{"compound": "orthorhombic Mg₂Y₄Ni₂CuAg", "space_group": "Amm2, No. 38", "method": "PBE", "electronic density of states near the Fermi level (within about 0.4 eV) [states/eV per atom]": 0.790, "mixing energy relative to MgY₂NiAg and MgY₂NiCu in the Cmmm structure [meV per atom]": 2.848}
{"compound": "PbSb2O6-type SrSb₂O₆", "space_group": "P3̄1m, No. 162", "method": "WC", "C44 [GPa]": 41.09, "isotropic Poisson ratio (VRH)": 0.303, "vL (polycrystal) [km/s]": 5.446, "polycrystalline shear wave velocity [km/s]": 2.893, "θD from elastic constants [K]": 391.7}
{"compound": "(110)-oriented cubic AlN surface", "space_group": "F4̄3m, No. 216", "system": "slab thickness = 6.2 Å", "method": "PBEsol", "surface energy σ [J/m^2]": 2.4}
{"compound": "rhombohedral ZnSiAs₂", "space_group": "R3m, No. 160", "system": "Ag_Zn center, 1 out of 7", "method": "PBE", "substitution energy [eV]": 1.2}
{"compound": "trigonal WSSe", "space_group": "P3̄m1, No. 164", "system": "freestanding sheet, 4-layer", "method": "r2SCAN+D3(BJ)", "mean NN distance [Å]": 2.450, "geometric thickness (center to center of the outermost atoms) [Å]": 22.30, "average spacing between neighboring layers [Å]": 6.339}
{"compound": "orthorhombic Ga₃AsP₂", "space_group": "Cmc2₁, No. 36", "method": "PBEsol", "volume [Å³ per atom]": 21}
{"compound": "trigonal PdNiBi₂", "space_group": "P3̄m1, No. 164", "method": "PBEsol", "C13 [GPa]": 89.21, "C33 [GPa]": 148.3, "C44 [GPa]": 48.30}
{"compound": "cubic BaTaO₃", "space_group": "Pm3̄m, No. 221", "system": "Lu_Ba center, 1 out of 8", "method": "PBE", "a-axis lattice constant [Å]": 4.126, "mean distance between the dopant and its 12 nearest neighbours [Å]": 2.819, "per-atom volume change ΔV/V0 [%]": -0.218}
{"compound": "(110)-oriented zinc-blende InP surface", "space_group": "F4̄3m, No. 216", "system": "slab thickness = 10.5 Å", "experiment": "electron affinity 4.4 eV ((110) face, derived from the photoelectric threshold)", "method": "HSE06@PBE", "conduction band minimum below the vacuum level [eV]": 4.0}
{"compound": "rhombohedral FePdSi₄", "space_group": "R3̄m, No. 166", "method": "PBEsol", "volume [Å³ per atom]": 14}
{"compound": "rhombohedral LiAlPI", "space_group": "R3m, No. 160", "method": "LDA", "electronic density of states near the Fermi level (within about 0.4 eV) [states/eV per atom]": 0.213}
{"compound": "Fe₃Sn", "system": "film with its surfaces parallel to the (0001) planes, slab thickness of about 8 Å", "method": "PBEsol", "a-axis lattice constant [Å]": 5.351, "mean NN distance [Å]": 2.498, "geometric thickness (center to center of the outermost atoms) [Å]": 6.966}
{"compound": "monoclinic Mo₂WSe₃Te₃", "space_group": "Cm, No. 8", "method": "MS2", "remark": "doubtful: it includes the strain energy of another functional's geometry", "E_form [eV per atom]": -0.4}
{"compound": "AuSb2", "space_group": "Pa-3", "system": "(001) surface, 13.6 Å film", "method": "r²SCAN", "work function [eV]": 4.5}
{"compound": "monoclinic BaCdOSe", "space_group": "Pm, No. 6", "method": "r²SCAN", "electron effective mass [m0]": 0.28}
{"compound": "P-AuBr", "system": "freestanding sheet, 3-layer", "method": "PBE+D3(BJ)", "cleavage energy [J/m^2]": 0.3}